Calculated properties

r²SCAN, at 300 K with vibrations run on hexagonal TiNb₃B₈ (P6/mmm) finished: vibrationally corrected r²SCAN volume at room temperature = 9.15 A^3/atom
r²SCAN, at 300 K with vibrations run on orthorhombic MgVO₃ (Cmcm) finished: vibrationally corrected r²SCAN volume at room temperature = 13.96 A^3/atom [experiment: MgVO3 (Cmmm): volume = 13.88 Å³/atom (diffraction)]
r²SCAN+rVV10, at 300 K with vibrations run on rhombohedral GaVF₆ (R-3) finished: vibrationally corrected r²SCAN volume at room temperature = 11.79 A^3/atom
r²SCAN+rVV10, at 300 K with vibrations run on anti-Th3P4-type La₄Bi₃ finished: vibrationally corrected r²SCAN volume at room temperature = 34.58 A^3/atom
r²SCAN+rVV10, at 300 K with vibrations run on CaGeSe2 (Pm) finished: vibrationally corrected r²SCAN volume at room temperature = 25.35 A^3/atom
r²SCAN, at 300 K with vibrations run on tetragonal B₂AsP (P-4m2) finished: vibrationally corrected r²SCAN volume at room temperature = 12.76 A^3/atom
r²SCAN, at 300 K with vibrations run on Mn11Pd21 (P4/mmm) finished: vibrationally corrected r²SCAN volume at room temperature = 15.04 A^3/atom
r²SCAN, at 300 K with vibrations run on cubic ordered GaAs₀.₂₅P₀.₇₅ (P-43m) finished: vibrationally corrected r²SCAN volume at room temperature = 21.00 A^3/atom
r²SCAN, at 300 K with vibrations run on triclinic ordered TiGe₀.₁₂₅Si₀.₈₇₅ (P-1) finished: vibrationally corrected r²SCAN volume at room temperature = 15.03 A^3/atom
r²SCAN, at 300 K with vibrations run on CoPt3O6 (Cmmm) finished: vibrationally corrected r²SCAN volume at room temperature = 11.25 A^3/atom
r²SCAN, at 300 K with vibrations run on trigonal BaCa₂MgSi₂O₈ (P-3) finished: vibrationally corrected r²SCAN volume at room temperature = 12.56 A^3/atom [experiment: volume = 12.38 Å³/atom (diffraction)]
r²SCAN, at 300 K with vibrations run on cubic Ta₂Co₆B (Fm-3m) finished: vibrationally corrected r²SCAN volume at room temperature = 11.23 A^3/atom
r²SCAN, at 300 K with vibrations run on C15 CaNi₂ finished: vibrationally corrected r²SCAN volume at room temperature = 15.26 A^3/atom
r²SCAN, at 300 K with vibrations run on Ga6MoO12 (R-3) finished: vibrationally corrected r²SCAN volume at room temperature = 10.05 A^3/atom
r²SCAN, at 300 K with vibrations run on tetragonal Al₂GeTe (I-42d) finished: vibrationally corrected r²SCAN volume at room temperature = 26.96 A^3/atom
r²SCAN, at 300 K with vibrations run on GdScO3 (Pnma) finished: vibrationally corrected r²SCAN volume at room temperature = 12.64 A^3/atom [experiment: volume = 12.47 Å³/atom (diffraction)]
r²SCAN, at 300 K with vibrations run on AlSiP3 (Pnma) finished: vibrationally corrected r²SCAN volume at room temperature = 17.95 A^3/atom [experiment: volume = 17.61 Å³/atom (diffraction)]
r²SCAN+rVV10, at 300 K with vibrations run on orthorhombic InGaS₃ (Cmc2₁) finished: vibrationally corrected r²SCAN volume at room temperature = 22.52 A^3/atom
r²SCAN, at 300 K with vibrations run on L10 NiCu (P4/mmm) finished: vibrationally corrected r²SCAN volume at room temperature = 11.04 A^3/atom
r²SCAN+rVV10, at 300 K with vibrations run on orthorhombic Sr₂MnAs₂ (Ibam) finished: vibrationally corrected r²SCAN volume at room temperature = 27.26 A^3/atom
r²SCAN, at 300 K with vibrations run on monoclinic Cu₂AlS₃ (Cc) finished: vibrationally corrected r²SCAN volume at room temperature = 18.28 A^3/atom
r²SCAN, at 300 K with vibrations run on niobium tin carbide MAX phase (P6₃/mmc) finished: vibrationally corrected r²SCAN volume at room temperature = 16.05 A^3/atom
r²SCAN, at 300 K with vibrations run on monoclinic SrLaMnNbO₆ (Pc) finished: vibrationally corrected r²SCAN volume at room temperature = 13.30 A^3/atom
r²SCAN, at 300 K with vibrations run on orthorhombic SrRh₅P₂ (Immm) finished: vibrationally corrected r²SCAN volume at room temperature = 15.96 A^3/atom
r²SCAN, at 300 K with vibrations run on orthorhombic Ca₃In₂O₆ (Pmc2₁) finished: vibrationally corrected r²SCAN volume at room temperature = 13.43 A^3/atom
r²SCAN, at 300 K with vibrations run on orthorhombic YTi₄N₆ (Cmcm) finished: vibrationally corrected r²SCAN volume at room temperature = 10.62 A^3/atom
r²SCAN, at 300 K with vibrations run on rock-salt lanthanum phosphide (Fm-3m) finished: vibrationally corrected r²SCAN volume at room temperature = 28.25 A^3/atom [experiment: volume = 27.18 Å³/atom (diffraction)]
r²SCAN, at 300 K with vibrations run on antiperovskite Sc₃PbB finished: vibrationally corrected r²SCAN volume at room temperature = 20.61 A^3/atom [experiment: volume = 19.75 Å³/atom (diffraction)]
r²SCAN, at 300 K with vibrations run on D03 triiron aluminide finished: vibrationally corrected r²SCAN volume at room temperature = 12.26 A^3/atom
r²SCAN, at 300 K with vibrations run on tetragonal dizirconium silicide (Zr₂Si) (I4/mcm) finished: vibrationally corrected r²SCAN volume at room temperature = 19.55 A^3/atom [experiment: volume = 19.39 Å³/atom (diffraction)]
r²SCAN+rVV10, at 300 K with vibrations run on orthorhombic Sc₄Sb₃Te (Cmmm) finished: vibrationally corrected r²SCAN volume at room temperature = 25.42 A^3/atom
r²SCAN, at 300 K with vibrations run on tetragonal Hf₃Zr₂Si₄ (P4₁2₁2) finished: vibrationally corrected r²SCAN volume at room temperature = 18.11 A^3/atom